Calculated properties

GaInPd3Li3Ge4 (Pbam)
functional: a learned potential, on a structure that the potential relaxed and DFT didn't
V_MLIP (MLIP-relaxed geometry, not DFT-relaxed): 16.01 Å^3/atom
formation energy from a machine-learning potential on its own relaxed structure without DFT relaxation: -0.433 eV per atom
machine-learned force field energy above the hull of competing phases (MLFF-optimised geometry, not optimised by DFT): 47 meV atom⁻¹

PtPd2ZnO4 (P2/m)
functional: a learned potential, on a structure that the potential relaxed and DFT didn't
V_MLIP (MLIP-relaxed geometry, not DFT-relaxed): 11.95 Å^3/atom
formation energy from a machine-learning potential on its own relaxed structure without DFT relaxation: -0.760 eV per atom
machine-learned force field energy above the hull of competing phases (MLFF-optimised geometry, not optimised by DFT): 115 meV atom⁻¹

BePdP (P4/nmm)
functional: a learned potential, on a structure that the potential relaxed and DFT didn't
V_MLIP (MLIP-relaxed geometry, not DFT-relaxed): 13.23 Å^3/atom
formation energy from a machine-learning potential on its own relaxed structure without DFT relaxation: -0.239 eV per atom
machine-learned force field energy above the hull of competing phases (MLFF-optimised geometry, not optimised by DFT): 303 meV atom⁻¹

La2C2I (C2/m)
functional: a learned potential, on a structure that the potential relaxed and DFT didn't
V_MLIP (MLIP-relaxed geometry, not DFT-relaxed): 23.40 Å^3/atom
formation energy from a machine-learning potential on its own relaxed structure without DFT relaxation: -0.854 eV per atom
machine-learned force field energy above the hull of competing phases (MLFF-optimised geometry, not optimised by DFT): 14 meV atom⁻¹

BeCoNb4 (P4/mcc)
functional: a learned potential, on a structure that the potential relaxed and DFT didn't
V_MLIP (MLIP-relaxed geometry, not DFT-relaxed): 15.06 Å^3/atom
formation energy from a machine-learning potential on its own relaxed structure without DFT relaxation: -0.096 eV per atom
machine-learned force field energy above the hull of competing phases (MLFF-optimised geometry, not optimised by DFT): 31 meV atom⁻¹

Cu7Li11Sb2 (P-3m1)
functional: a learned potential, on a structure that the potential relaxed and DFT didn't
V_MLIP (MLIP-relaxed geometry, not DFT-relaxed): 15.52 Å^3/atom
formation energy from a machine-learning potential on its own relaxed structure without DFT relaxation: -0.274 eV per atom
machine-learned force field energy above the hull of competing phases (MLFF-optimised geometry, not optimised by DFT): 26 meV atom⁻¹

ScYB3H (Cmcm)
functional: a learned potential, on a structure that the potential relaxed and DFT didn't
V_MLIP (MLIP-relaxed geometry, not DFT-relaxed): 10.89 Å^3/atom
formation energy from a machine-learning potential on its own relaxed structure without DFT relaxation: -0.728 eV per atom
machine-learned force field energy above the hull of competing phases (MLFF-optimised geometry, not optimised by DFT): 72 meV atom⁻¹

CdLi4As (P4/nmm)
functional: a learned potential, on a structure that the potential relaxed and DFT didn't
V_MLIP (MLIP-relaxed geometry, not DFT-relaxed): 15.82 Å^3/atom
formation energy from a machine-learning potential on its own relaxed structure without DFT relaxation: -0.539 eV per atom
machine-learned force field energy above the hull of competing phases (MLFF-optimised geometry, not optimised by DFT): 92 meV atom⁻¹

NaSb7Te2 (R-3m)
functional: a learned potential, on a structure that the potential relaxed and DFT didn't
V_MLIP (MLIP-relaxed geometry, not DFT-relaxed): 29.42 Å^3/atom
formation energy from a machine-learning potential on its own relaxed structure without DFT relaxation: -0.110 eV per atom
machine-learned force field energy above the hull of competing phases (MLFF-optimised geometry, not optimised by DFT): 93 meV atom⁻¹

NbCaLiS4 (Pnma)
functional: a learned potential, on a structure that the potential relaxed and DFT didn't
V_MLIP (MLIP-relaxed geometry, not DFT-relaxed): 23.69 Å^3/atom
formation energy from a machine-learning potential on its own relaxed structure without DFT relaxation: -1.466 eV per atom
machine-learned force field energy above the hull of competing phases (MLFF-optimised geometry, not optimised by DFT): 110 meV atom⁻¹

PdBa2Te (R-3m)
functional: a learned potential, on a structure that the potential relaxed and DFT didn't
V_MLIP (MLIP-relaxed geometry, not DFT-relaxed): 37.95 Å^3/atom
formation energy from a machine-learning potential on its own relaxed structure without DFT relaxation: -1.235 eV per atom
machine-learned force field energy above the hull of competing phases (MLFF-optimised geometry, not optimised by DFT): 100 meV atom⁻¹

B2O3 (C2)
functional: a learned potential, on a structure that the potential relaxed and DFT didn't
V_MLIP (MLIP-relaxed geometry, not DFT-relaxed): 11.98 Å^3/atom
formation energy from a machine-learning potential on its own relaxed structure without DFT relaxation: -2.653 eV per atom
machine-learned force field energy above the hull of competing phases (MLFF-optimised geometry, not optimised by DFT): 33 meV atom⁻¹
experiment: B2O3 (P3121): volume = 9.05 Å³/atom (diffraction); B2O3 (phase not stated): formation enthalpy = -1263.6 kJ/mol (298 K)

Te5Se (P-3m1)
functional: a learned potential, on a structure that the potential relaxed and DFT didn't
V_MLIP (MLIP-relaxed geometry, not DFT-relaxed): 29.46 Å^3/atom
formation energy from a machine-learning potential on its own relaxed structure without DFT relaxation: 0.077 eV per atom
machine-learned force field energy above the hull of competing phases (MLFF-optimised geometry, not optimised by DFT): 85 meV atom⁻¹

Lu7Y2Pd5Cu2 (P4mm)
functional: a learned potential, on a structure that the potential relaxed and DFT didn't
V_MLIP (MLIP-relaxed geometry, not DFT-relaxed): 21.13 Å^3/atom
formation energy from a machine-learning potential on its own relaxed structure without DFT relaxation: -0.662 eV per atom
machine-learned force field energy above the hull of competing phases (MLFF-optimised geometry, not optimised by DFT): 16 meV atom⁻¹

Sn3ZnCuP5 (C2)
functional: a learned potential, on a structure that the potential relaxed and DFT didn't
V_MLIP (MLIP-relaxed geometry, not DFT-relaxed): 22.33 Å^3/atom
formation energy from a machine-learning potential on its own relaxed structure without DFT relaxation: -0.158 eV per atom
machine-learned force field energy above the hull of competing phases (MLFF-optimised geometry, not optimised by DFT): 8 meV atom⁻¹

SrRhH3 (Pm-3m)
functional: a learned potential, on a structure that the potential relaxed and DFT didn't
V_MLIP (MLIP-relaxed geometry, not DFT-relaxed): 10.43 Å^3/atom
formation energy from a machine-learning potential on its own relaxed structure without DFT relaxation: -0.540 eV per atom
machine-learned force field energy above the hull of competing phases (MLFF-optimised geometry, not optimised by DFT): 18 meV atom⁻¹

NiVB2 (Pnma)
functional: a learned potential, on a structure that the potential relaxed and DFT didn't
V_MLIP (MLIP-relaxed geometry, not DFT-relaxed): 8.61 Å^3/atom
formation energy from a machine-learning potential on its own relaxed structure without DFT relaxation: -0.495 eV per atom
machine-learned force field energy above the hull of competing phases (MLFF-optimised geometry, not optimised by DFT): 101 meV atom⁻¹

Y3ZrH12 (P-6m2)
functional: a learned potential, on a structure that the potential relaxed and DFT didn't
V_MLIP (MLIP-relaxed geometry, not DFT-relaxed): 8.80 Å^3/atom
formation energy from a machine-learning potential on its own relaxed structure without DFT relaxation: -0.593 eV per atom
machine-learned force field energy above the hull of competing phases (MLFF-optimised geometry, not optimised by DFT): 34 meV atom⁻¹

Rh2Mg (Fd-3m)
functional: a learned potential, on a structure that the potential relaxed and DFT didn't
V_MLIP (MLIP-relaxed geometry, not DFT-relaxed): 15.71 Å^3/atom
formation energy from a machine-learning potential on its own relaxed structure without DFT relaxation: -0.186 eV per atom
machine-learned force field energy above the hull of competing phases (MLFF-optimised geometry, not optimised by DFT): 127 meV atom⁻¹

ScTiBe2 (Fm-3m)
functional: a learned potential, on a structure that the potential relaxed and DFT didn't
V_MLIP (MLIP-relaxed geometry, not DFT-relaxed): 14.09 Å^3/atom
formation energy from a machine-learning potential on its own relaxed structure without DFT relaxation: -0.044 eV per atom
machine-learned force field energy above the hull of competing phases (MLFF-optimised geometry, not optimised by DFT): 79 meV atom⁻¹

CsPtHg (P21/m)
functional: a learned potential, on a structure that the potential relaxed and DFT didn't
V_MLIP (MLIP-relaxed geometry, not DFT-relaxed): 30.07 Å^3/atom
formation energy from a machine-learning potential on its own relaxed structure without DFT relaxation: -0.103 eV per atom
machine-learned force field energy above the hull of competing phases (MLFF-optimised geometry, not optimised by DFT): 92 meV atom⁻¹

MoLiN2 (P63/mmc)
functional: a learned potential, on a structure that the potential relaxed and DFT didn't
V_MLIP (MLIP-relaxed geometry, not DFT-relaxed): 9.37 Å^3/atom
formation energy from a machine-learning potential on its own relaxed structure without DFT relaxation: -0.507 eV per atom
machine-learned force field energy above the hull of competing phases (MLFF-optimised geometry, not optimised by DFT): 56 meV atom⁻¹
experiment: MoLiN2 (R3): formation enthalpy = -390 kJ/mol (high-temperature calorimetry)

Zn2Pt2Sr (I4/mmm)
functional: a learned potential, on a structure that the potential relaxed and DFT didn't
V_MLIP (MLIP-relaxed geometry, not DFT-relaxed): 19.49 Å^3/atom
formation energy from a machine-learning potential on its own relaxed structure without DFT relaxation: -0.639 eV per atom
machine-learned force field energy above the hull of competing phases (MLFF-optimised geometry, not optimised by DFT): 43 meV atom⁻¹

Bi3Mg4Na4Sb (Pmc21)
functional: a learned potential, on a structure that the potential relaxed and DFT didn't
V_MLIP (MLIP-relaxed geometry, not DFT-relaxed): 26.83 Å^3/atom
formation energy from a machine-learning potential on its own relaxed structure without DFT relaxation: -0.500 eV per atom
machine-learned force field energy above the hull of competing phases (MLFF-optimised geometry, not optimised by DFT): 37 meV atom⁻¹

Cs3LiAuI5 (Cm)
functional: a learned potential, on a structure that the potential relaxed and DFT didn't
V_MLIP (MLIP-relaxed geometry, not DFT-relaxed): 40.16 Å^3/atom
formation energy from a machine-learning potential on its own relaxed structure without DFT relaxation: -1.317 eV per atom
machine-learned force field energy above the hull of competing phases (MLFF-optimised geometry, not optimised by DFT): 58 meV atom⁻¹

SrS4O13 (C2/c)
functional: a learned potential, on a structure that the potential relaxed and DFT didn't
V_MLIP (MLIP-relaxed geometry, not DFT-relaxed): 14.33 Å^3/atom
formation energy from a machine-learning potential on its own relaxed structure without DFT relaxation: -1.680 eV per atom
machine-learned force field energy above the hull of competing phases (MLFF-optimised geometry, not optimised by DFT): 23 meV atom⁻¹

HgLiB3O6 (P21/c)
functional: a learned potential, on a structure that the potential relaxed and DFT didn't
V_MLIP (MLIP-relaxed geometry, not DFT-relaxed): 10.81 Å^3/atom
formation energy from a machine-learning potential on its own relaxed structure without DFT relaxation: -2.210 eV per atom
machine-learned force field energy above the hull of competing phases (MLFF-optimised geometry, not optimised by DFT): 107 meV atom⁻¹

Pd3SrB (Pm-3m)
functional: a learned potential, on a structure that the potential relaxed and DFT didn't
V_MLIP (MLIP-relaxed geometry, not DFT-relaxed): 16.22 Å^3/atom
formation energy from a machine-learning potential on its own relaxed structure without DFT relaxation: -0.469 eV per atom
machine-learned force field energy above the hull of competing phases (MLFF-optimised geometry, not optimised by DFT): 87 meV atom⁻¹

ZnNi (Cmmm)
functional: a learned potential, on a structure that the potential relaxed and DFT didn't
V_MLIP (MLIP-relaxed geometry, not DFT-relaxed): 11.82 Å^3/atom
formation energy from a machine-learning potential on its own relaxed structure without DFT relaxation: -0.254 eV per atom
machine-learned force field energy above the hull of competing phases (MLFF-optimised geometry, not optimised by DFT): 36 meV atom⁻¹
experiment: ZnNi (Pm-3m): volume = 12.30 Å³/atom (diffraction)

Cs2AgAuI4 (Cm)
functional: a learned potential, on a structure that the potential relaxed and DFT didn't
V_MLIP (MLIP-relaxed geometry, not DFT-relaxed): 42.82 Å^3/atom
formation energy from a machine-learning potential on its own relaxed structure without DFT relaxation: -0.933 eV per atom
machine-learned force field energy above the hull of competing phases (MLFF-optimised geometry, not optimised by DFT): 64 meV atom⁻¹

GeSb2O6 (P312)
functional: a learned potential, on a structure that the potential relaxed and DFT didn't
V_MLIP (MLIP-relaxed geometry, not DFT-relaxed): 12.10 Å^3/atom
formation energy from a machine-learning potential on its own relaxed structure without DFT relaxation: -1.631 eV per atom
machine-learned force field energy above the hull of competing phases (MLFF-optimised geometry, not optimised by DFT): 105 meV atom⁻¹

Al4Ca2C (F-43m)
functional: a learned potential, on a structure that the potential relaxed and DFT didn't
V_MLIP (MLIP-relaxed geometry, not DFT-relaxed): 20.52 Å^3/atom
formation energy from a machine-learning potential on its own relaxed structure without DFT relaxation: -0.019 eV per atom
machine-learned force field energy above the hull of competing phases (MLFF-optimised geometry, not optimised by DFT): 321 meV atom⁻¹